First-principles data

Within DD-RSH-CAM with spin-orbit coupling, K2AgIn3Se6 in C2/c, No. 15 (r2SCAN+rVV10 optimized structure) is found to have a calculated least direct gap of 2.69 eV.
pyrophanite (MnTiO3) in R-3 was studied in r2SCAN0, where its lattice constant a equals 5.107 Å and its lattice constant c equals 14.226 Å. In experiments on it, a = 5.14, c = 14.36 Å (E2_2 (ilmenite type)).
Sc3CrO6 in R-3, No. 148 was studied in BLYP (remark: in its own antiferromagnetic order), where its magnetic moment equals 0.00 μB per atom.
LiNbO3-type lithium tantalate was studied in optB88-vdW, where its longitudinal speed of sound equals 5.83 km/s, its transverse speed of sound equals 3.48 km/s and its Debye temperature equals 520 K. As measured, it has a longitudinal speed of sound of 6.19 km/s, a transverse speed of sound of 3.514 km/s (trigonal, 298 K, Hill average of measured adiabatic single-crystal elastic constants) and a Debye temperature of 452 K (single crystal, diffraction).
LaRh in Cmcm was studied in rVV10, where its lattice constant a equals 4.028 Å, its lattice constant b equals 11.377 Å and its lattice constant c equals 4.298 Å.
antifluorite Rb2S in Fm-3m was studied in r2SCAN meta-GGA, where its volume equals 39.1 Å³ per atom. In the lab, it shows a volume of 37.31 Å³/atom (diffraction).
Within revTPSS, Heusler Co2FeSi is found to have a lattice constant a of 5.557 Å. Measurements on it find a = 5.64 Å (Heusler).
Within DFT (PBE), monoclinic germanium phosphide is found to have a formation energy of -0.02 eV per atom. Measurements on it find a formation enthalpy of -21 kJ/mol (298.15 K).
Within HSE06 hybrid DFT, Fe3Al2Si4 in Cmcm, No. 63 is found to have a spin moment of Fe of 0.00 μB.
LaSbS2Br2 in P21/c, No. 14 was studied in HSE06 hybrid DFT, where its lattice constant a equals 8.763 Å, its lattice constant b equals 9.228 Å, its lattice constant c equals 18.556 Å and its cell angle β equals 103.15 degrees.
Within AM05, Fe2MnGa in Fm-3m, No. 225 (remark: in its own antiferromagnetic order) is found to have a magnetic moment of 0.00 μB per atom.
NbRh3 in Pm-3m was studied in MACE-MPA-0 (a learned potential that was trained on PBE), at its own relaxed structure and not DFT's, where its volume equals 14.9 Å³ per atom. Experimentally, it has a volume of 14.43 Å³/atom (diffraction).
Within HSE06+D3, NbMn2 in P63/mmc, No. 194 is found to have a volume of 15.5 Å³ per atom.
Within r2SCAN meta-GGA, smithsonite (ZnCO3) in R-3c is found to have a cohesive energy of 5.07 eV per atom.
Within revPBE+D3, dicalcium cuprate in Immm, No. 71 is found to have an isotropic shear modulus of 67.4 GPa, an isotropic Young's modulus of 170 GPa, an isotropic Poisson's ratio of 0.257, an elastic constant C11 of 180 GPa, an elastic constant C12 of 32.3 GPa and an elastic constant C13 of 43.0 GPa.
Cs2In2(Te4O10)(TeO3)2 in P-1 was studied in BEEF-vdW, where its lattice constant a equals 5.913 Å, its lattice constant b equals 8.046 Å, its lattice constant c equals 11.519 Å, its cell angle α equals 79.46 degrees, its cell angle β equals 89.49 degrees and its cell angle γ equals 70.45 degrees.